Simulation summary

| formula | space group | system | theory | remark | result | experiment |
|---|---|---|---|---|---|---|
| CuPt-ordered Ga$_{0.5}$Al$_{0.5}$As | R3m, No. 160 | Al on the Ga site (AlGa), in the growth that favours it most | r2SCAN with HSE06 band edges | - | formation energy with Fermi level in mid gap 0.02 eV | - |
| Ba7Ir6O19 | C2/m | - | r2SCAN | - | volume 15 Å³ per atom | volume 14.58 Å³/atom (diffraction) |
| KAuS$_{5}$ | Ibam, No. 72 | Cl-on-S substitution (ClS), site 8j at 0.07 0.16 0 | r2SCAN with HSE06 band edges | - | unpaired electrons (charge +1) 0.00; unpaired electrons (charge 0) 1; unpaired electrons (charge -1) 2 | - |
| Y3ScO6 | Ia-3 | Zr on Sc's site, in the growth that favours it most | r2SCAN with HSE06 band edges | further charges may be stable | formation energy with Fermi level at valence band top (charge +1) -4.39 eV; formation energy with Fermi level at valence band top (charge 0) 0.12 eV; formation energy with Fermi level at valence band top (charge -1) 5.51 eV | - |
| Na$_{4}$MgTeO$_{6}$ | C2, No. 5 | Na on the Mg site (NaMg) | r2SCAN with HSE06 band edges | further charges may be stable | emission width at 300 K (electron capture at charge 0) 0.73 eV | - |
| VS$_{3}$(1 0 2) surface | P2$_{1}$/m, No. 11 | outermost layer half a plane of S, subsurface S, V, S, S, half a plane of S and S | r2SCAN+rVV10 | - | outer atoms move out from slab middle (S) -0.29 Å | - |
| TeSe | P1, No. 1 | Br-on-Se substitution (BrSe), site 1a at 0.5 0.23 0.68 | r2SCAN+rVV10 with HSE06 band edges | further charges may be stable | unpaired electrons (charge +1) 0.00; unpaired electrons (charge 0) 1 | - |
| calcium pyrovanadate | C2/m, No. 12 | vacancy on the O sublattice ($\mathrm{v_{O}}$), site 2c at 0 0 0.5 | r2SCAN with HSE06 band edges | further charges may be stable | unpaired electrons (charge +2) 0.00; unpaired electrons (charge +1) 1; unpaired electrons (charge 0) 0.00 | - |